{"compound": "Bi3Cu4O4S4", "space_group": "I4/mmm", "method": "r2SCAN+rVV10", "computed band gap [eV]": 0.00}
{"compound": "RbCdAs", "space_group": "P4/nmm", "method": "r2SCAN meta-GGA", "energy of formation [eV/atom]": -0.54}
{"compound": "La4Cu3Si3I", "space_group": "P-6m2", "method": "r2SCAN meta-GGA", "density [g/cm³]": 6.00, "energy above competing phases [meV/atom]": -3, "cohesive energy [eV/atom]": 4.70, "states at Fermi level [per eV per atom]": 0.64}
{"compound": "Zn3Co4N5", "space_group": "I-4m2", "method": "r2SCAN meta-GGA", "remark": "the magnetic order is undecided", "largest atomic moment [μB]": 1.49, "magnetisation [T]": 0.00, "size of the spin polarisation at Fermi level [%]": 0.00}
{"compound": "Bi2B3Br3", "space_group": "P1", "system": "(011) surface", "method": "r2SCAN+rVV10", "remark": "may be polar", "surface energy [J/m2]": 0.22}
{"compound": "Ba3V2O8", "space_group": "R-3m", "experimental value": "volume = 15.88 Å³/atom (diffraction)", "method": "r2SCAN meta-GGA", "volume [Å³/atom]": 15.9}
{"compound": "TiMoSb", "space_group": "I4/mmm", "method": "r2SCAN meta-GGA", "net moment [μB/atom]": 0.00}
{"compound": "Ir2Si", "space_group": "P-62m", "system": "non-spin-polarized", "method": "r2SCAN meta-GGA", "energy of formation [eV/atom]": -0.34}
{"compound": "SrLaBiZnO6", "space_group": "P21", "method": "HSE06 hybrid DFT", "computed band gap [eV]": 2.41}
{"compound": "(11-3)-oriented HfTi4N surface", "space_group": "C2/c", "method": "r2SCAN meta-GGA", "work function [eV]": 3.44}
{"compound": "Ba3CuScZrO7", "space_group": "P4/nmm", "method": "HSE06 hybrid DFT", "computed least direct gap [eV]": 3.72, "computed band gap with spin-orbit coupling [eV]": 3.63}
{"compound": "(110)-oriented NdAcON surface", "space_group": "P4/mmm", "method": "r2SCAN meta-GGA", "work function [eV]": 2.48}
{"compound": "(001)-oriented alpha-Li2IrO3 surface", "system": "slab: large", "method": "the study of adsorption in HSE06+D4 (starting from r2SCAN's structures)", "adsorption energy of CO by HSE06+D4 [eV]": -1.11}
{"compound": "Ni(HCO3)2", "space_group": "Pbca", "method": "r2SCAN+U", "remark": "the magnetic order is undecided", "net moment [μB/atom]": 0.18}
{"compound": "Tl4Sr8RhNb10ReO40", "space_group": "P4/m", "method": "r2SCAN meta-GGA", "computed band gap with spin-orbit coupling [eV]": 0.24}
{"compound": "RbCa5Nb6O19", "space_group": "Pmc21", "method": "r2SCAN meta-GGA", "volume [Å³/atom]": 13.3}
{"compound": "MgPdS", "space_group": "F-43m", "method": "r2SCAN meta-GGA", "volume [Å³/atom]": 17.9}
{"compound": "(015)-oriented Ta3Ni4Be2Si2 surface", "space_group": "Immm", "system": "non-spin-polarized", "method": "r2SCAN meta-GGA", "surface energy [J/m2]": 2.65}
{"compound": "Sc2TeI4", "space_group": "Im-3m", "method": "r2SCAN+rVV10", "shear modulus [GPa]": 14, "Young's modulus [GPa]": 34}
{"compound": "CaMgS2", "space_group": "P3m1", "method": "HSE06 hybrid DFT", "computed band gap [eV]": 3.80}
{"compound": "(10-10)-oriented Rh3SbTe2 surface", "space_group": "P63/mmc", "method": "r2SCAN+rVV10", "work function [eV]": 4.76}
{"compound": "Zn7Al22O40", "space_group": "P1", "method": "r2SCAN meta-GGA", "bulk modulus [GPa]": 201}
{"compound": "SrLa2Al3O9", "space_group": "P-3m1", "method": "r2SCAN meta-GGA", "energy of formation [eV/atom]": -3.38}
{"compound": "Ga3AsS3", "space_group": "Cc", "method": "r2SCAN+rVV10", "density [g/cm³]": 4.08, "energy above competing phases [meV/atom]": 14, "cohesive energy [eV/atom]": 3.75}